First-principles data

Within PBEsol, Cd2AlPN4 in Pmn21 is found to have a lowest optical phonon at the zone centre (negative if imaginary) of 78.41 cm⁻¹. Within MACE-MPA-0 (machine-learned potential), Ba2IrZnO6 in Fm-3m (at p = 3 GPa) (remark: not the ground state) is found to have a volume of 13.6 Å³ per atom. Li7TaO6 in R3 (biaxial ε_∥ = +1.2%, (0001) plane) was studied in r2SCAN+rVV10+SOC, where its energy relative to the unstrained cell equals 1.527 meV/atom and its mean in-plane stress, positive in tension equals 2.205 GPa. Within PBEsol, Rb2PbCd2Se4 in C2/m (ε_[010] = +3%, uniaxial) is found to have a calculated smallest direct gap of 1.795 eV. Mg2Ga in P4/nmm was studied in MACE-MPA-0 (machine-learned potential), where its lowest optical phonon at the zone centre (negative if imaginary) equals 77.80 cm⁻¹. IrRh3 in I4/mmm was studied in r2SCAN, where its resistivity from phonons at 300 K (in the basal plane) equals 6.058 μΩ cm, its resistivity from phonons at 300 K (along c) equals 6.703 μΩ cm, its electron-phonon coupling constant λ equals 0.405 and its electrons' mean free path at 300 K equals 7.139 nm. In the lab, AgAlS2 (P3m1) shows a volume of 18.14 Å³/atom (diffraction). AgAlS2 (silver aluminum sulfide) in P3m1 was studied in LDA, where its volume equals 17.4 Å³ per atom. rock-salt strontium oxide (biaxial ε_∥ = -1.2%, (110) plane) was studied in PBEsol+D3, where its energy relative to the unstrained cell equals 3.032 meV/atom and its mean in-plane stress, positive in tension equals -2.498 GPa. CuBC4N4 (copper(I) tetracyanoborate) in P-43m (biaxial ε_∥ = -0.8%, (001) plane) was studied in PBEsol, where its volume equals 15.4 Å³ per atom. Within HSE06, ordered SnPbSe0.5Te1.5 in R3m is found to have an electron effective mass of 0.13 electron masses. Within PET-MAD-S 1.6 (machine-learned potential), Zr3TiIn2C2 in P3m1 is found to have a lowest optical phonon at the zone centre (negative if imaginary) of 58.34 cm⁻¹. When ZnS (R3m) is measured, the volume is 19.85 Å³/atom (15-layer polytype, diffraction). Within AM05+U, 15R-zinc sulfide is found to have a volume of 18.9 Å³ per atom. When SnS0.75Se0.25 (alloy, orthorhombic, Pnma) is measured, the smallest direct gap is 1.2 eV (film, UV-Vis transmission). Within LDA, Sn4S3Se in I4/mmm (on the lattice of Pb4S3Se) is found to have a calculated band gap of 0.00 eV. Measurements on InP (P63mc) find a band gap of 1.42 eV (nanostructure, 300 K, photoluminescence). wurtzite indium phosphide (ε_[1-100] = +0.75%, uniaxial) was studied in r2SCAN0, where its calculated band gap equals 2.42 eV. BeCu2Cl4 in I-42m was studied in HSE06, where its calculated band gap equals 3.96 eV. HfCl4 (hafnium tetrachloride) in I-42m (fixed TiCl4 cell) was studied in HSE06+D3 (remark: without LO-TO splitting), where its highest zone-center phonon equals 390 cm⁻¹. Hf2W3 in R-3m was studied in AM05, where its calculated band gap equals 0.00 eV. Ca3AlO4F in I4/mcm was studied in SevenNet-0+D3(BJ) (machine-learned potential), where its volume equals 12.1 Å³ per atom. Within PBEsol, YMoGe in P4/nmm (on the lattice of YTaGe) is found to have a mean distance to the nearest neighbour of 2.784 Å and a mean distance from the Mo site to its 8 nearest neighbours of 2.760 Å. rhombohedral bismuth in R-3m (ε_[1-100] = -1.5%, uniaxial) was studied in BEEF-vdW, where its lowest optical phonon at the zone centre (negative if imaginary) equals 82.44 cm⁻¹. ScSbO4 in Cmmm (biaxial ε_∥ = -3%, (010) plane) was studied in r2SCAN, where its lattice constant a equals 6.413 Å, its lattice constant b equals 6.967 Å, its lattice constant c equals 3.044 Å, its density equals 5.633 g/cm³, its mean distance to the nearest neighbour equals 1.953 Å and its shortest distance from O to its first shell of neighbours equals 1.900 Å. YRhSe in F-43m was studied in rSCAN, where its formation energy equals -1.22 eV per atom. Within DD-PBE0, Li2TlBiI4Br2 in P1 is found to have a calculated smallest direct gap of 3.741 eV. Within LDA+SOC, Fr2NaInF6 in Fm-3m is found to have a volume of 16.9 Å³ per atom.